DFT results

Task: estimate the GGA-PBEsol result for hcp Co in P63/mmc (+3.6% biaxial strain in the (0001) plane, other dimensions held) (remark: without LO-TO splitting).
Answer: highest-frequency Γ mode without LO–TO splitting 233 1/cm

Q: What does GGA-PBEsol give for cubic Ba2YTaO6 (remark: without LO-TO splitting)?
A: The highest-frequency Γ mode without LO–TO splitting is 824 1/cm.

Task: estimate the GGA-PBE result for NbTa2O6 in P-3m1, #164 (remark: without LO-TO splitting).
Answer: highest-frequency Γ mode without LO–TO splitting 596 1/cm

Task: estimate the GGA-PBEsol result for MoSi2-type Hf2Cu (remark: without LO-TO splitting).
Answer: highest-frequency Γ mode without LO–TO splitting 162 1/cm

Task: estimate the GGA-PBEsol result for cubic SrTiO3 in Pm-3m (at 8 GPa) (remark: without LO-TO splitting).
Answer: highest-frequency Γ mode without LO–TO splitting 581 1/cm
In the lab, SrTiO3 (cubic perovskite, Pm-3m) at ambient pressure shows a highest zone-centre phonon of 546 cm⁻¹ (earlier experimental reports).

Task: estimate the EAM (force field) result for WMo in Cmmm, #65 ((010) plane strained biaxially by +2%, remaining dimensions unchanged) (remark: without LO-TO splitting).
Answer: highest-frequency Γ mode without LO–TO splitting 245 1/cm

Task: estimate the PBE+D3(BJ) result for WMoSe2Te2 in P-6m2, #187 (remark: without LO-TO splitting).
Answer: highest-frequency Γ mode without LO–TO splitting 295 1/cm

Task: estimate the GGA-PBEsol result for MgTe in Fm-3m (remark: without LO-TO splitting).
Answer: highest-frequency Γ mode without LO–TO splitting 158 1/cm
Experiment gives MgTe (phase not stated) a zone-centre TO phonon of 235 cm⁻¹ (300 K, Raman spectroscopy).

Q: What does SevenNet-0 (machine-learned potential) give for Hf3Co4Ni2Si6 in F222 (remark: without LO-TO splitting)?
A: The highest-frequency Γ mode without LO–TO splitting is 485 1/cm.

Task: estimate the MACE-MPA-0 (machine-learned potential) result for Cu4In3ScO8 in P2/m, #10 (remark: without LO-TO splitting).
Answer: highest-frequency Γ mode without LO–TO splitting 659 1/cm

Task: estimate the PET-MAD-S 1.6 (machine-learned potential) result for TaMoRe2 in P2/m, #10 (remark: without LO-TO splitting).
Answer: highest-frequency Γ mode without LO–TO splitting 200 1/cm

Task: estimate the PET-OMat-S (machine-learned potential) result for B6AlSb7 in Cm, #8 (remark: without LO-TO splitting).
Answer: highest-frequency Γ mode without LO–TO splitting 583 1/cm

Q: What does GFN1-xTB (tight binding) give for In3PAs2 in I-4m2 (+1.5% biaxial strain in the (001) plane) (remark: without LO-TO splitting)?
A: The highest-frequency Γ mode without LO–TO splitting is 323 1/cm.

Task: estimate the MACE-MPA-0 (machine-learned potential) result for Fe2Co4InSb in R-3m, #166 (remark: without LO-TO splitting).
Answer: highest-frequency Γ mode without LO–TO splitting 229 1/cm

Q: What does r²SCAN give for In2GaAl2P5 in R3m (remark: without LO-TO splitting)?
A: The highest-frequency Γ mode without LO–TO splitting is 460 1/cm.

Task: estimate the PET-OMAD-S (machine-learned potential) result for TiS in P63/mmc, #194 (remark: without LO-TO splitting).
Answer: highest-frequency Γ mode without LO–TO splitting 355 1/cm